rhombohedral Fe₂LuO₄ in R-3m by r²SCAN0 -> theoretical smallest valence-to-conduction band separation at the same k-point 2.18 eV; vs lab value: band gap = 0.5 eV (optical spectroscopy)
orthorhombic BaOSZn in Cmcm, with r2SCAN cell and atomic positions by G0W0@HSE06 -> theoretical smallest valence-to-conduction band separation at the same k-point 4.52 eV
rutile-type H₂Mg, with r2SCAN cell and atomic positions by an optimally tuned hybrid -> theoretical smallest valence-to-conduction band separation at the same k-point 7.32 eV
orthorhombic CaMgSi in Pnma by r²SCAN0 -> theoretical smallest valence-to-conduction band separation at the same k-point 1.02 eV; vs lab value: band gap = 0.26 eV (photoemission)
monoclinic NaP₂S₆Sm in P2₁/c, with r2SCAN cell and atomic positions by PBE0 (remark: 4f levels left out) -> theoretical smallest valence-to-conduction band separation at the same k-point 4.60 eV
SrBi2O6 in P-31m, on the r2SCAN structure by QSGW with the vertex -> theoretical smallest valence-to-conduction band separation at the same k-point 3.86 eV
inverse spinel CuFe2O4 in Imma by B3LYP -> theoretical smallest valence-to-conduction band separation at the same k-point 2.68 eV
zircon-type O₄VYb by HSEsol -> theoretical smallest valence-to-conduction band separation at the same k-point 4.57 eV; vs lab value: optical gap = 3.79 eV (at an unstated temperature, by optical absorption, on a single crystal)
cubic Fe₂GeO₄ in Fd-3m, geometry: r2SCAN+U by r²SCANh -> theoretical smallest valence-to-conduction band separation at the same k-point 1.58 eV; vs lab value: optical gap = 2.3 eV (spinel, single crystal, approximate, optical absorption edge)
chalcopyrite-type GeP₂Zn by r²SCANh -> theoretical smallest valence-to-conduction band separation at the same k-point 2.09 eV; vs lab value: smallest direct gap = 2.37 eV (chalcopyrite, 300 K, A transition, pseudodirect material)
orthorhombic PdSe2 in Pbca, on the r2SCAN structure by CAM-B3LYP -> theoretical smallest valence-to-conduction band separation at the same k-point 4.20 eV
monoclinic AuSe in C2/m by r²SCAN-L -> theoretical smallest valence-to-conduction band separation at the same k-point 1.09 eV
monoclinic O₄Os in C2/c by HSE06, corrected for spin-orbit coupling -> theoretical smallest valence-to-conduction band separation at the same k-point 5.18 eV
HgF2 in Fm-3m by HSE06+D3 -> theoretical smallest valence-to-conduction band separation at the same k-point 2.90 eV
SmPO4 in P21/c by r²SCAN0 (remark: 4f levels left out) -> theoretical smallest valence-to-conduction band separation at the same k-point 8.86 eV
monoclinic Cr₂K₃P₃S₁₂ in P2₁/c by r²SCANh -> theoretical smallest valence-to-conduction band separation at the same k-point 2.98 eV
orthorhombic GeLi₂O₃ in Cmc2₁ by r²SCAN+D4 -> theoretical smallest valence-to-conduction band separation at the same k-point 4.60 eV; vs lab value: optical gap = 6.0 eV
Pb2(VO)3(SeO3)5 in Pnma by B3LYP -> theoretical smallest valence-to-conduction band separation at the same k-point 4.09 eV
orthorhombic BiErO₉W₂ in Pnma, with r2SCAN cell and atomic positions by r²SCAN0 (remark: 4f levels left out) -> theoretical smallest valence-to-conduction band separation at the same k-point 5.35 eV
monoclinic BLiO₃Sr in P2₁/c, with r2SCAN cell and atomic positions by G0W0@r²SCAN -> theoretical smallest valence-to-conduction band separation at the same k-point 7.78 eV
HoNiSb in F-43m by vdW-DF3-opt2 (remark: 4f levels left out) -> theoretical smallest valence-to-conduction band separation at the same k-point 1.19 eV
orthorhombic YF3 in Pnma by hybrid DFT (HSE06) -> theoretical smallest valence-to-conduction band separation at the same k-point 10.06 eV
orthorhombic Ba₃Dy₂P₄S₁₆ in Pbcn, with r2SCAN cell and atomic positions by CAM-B3LYP (remark: 4f levels left out) -> theoretical smallest valence-to-conduction band separation at the same k-point 6.33 eV
rhombohedral BO₂Rb in R-3c by B3LYP -> theoretical smallest valence-to-conduction band separation at the same k-point 5.74 eV